Calculated properties

crystal  space group  method  result  expt.
CaMnTiN3  Pmmn  r²SCAN  cell volume per atom 12 Å^3/atom  -
C11b NbSi2  I4/mmm  r²SCAN  incompressibility 180 GPa  NbSi2 (P6222): bulk modulus = 191.5 GPa (single crystal, resonant ultrasound spectroscopy)
orthorhombic SrAgBi(101) slab  Pnma  r2SCAN+rVV10  γ_surf 0.7 J m-2  -
orthorhombic ZnIn₂SnO₆  Ibca  r2SCAN+rVV10  formation energy from the elements -1.8 eV/atom  -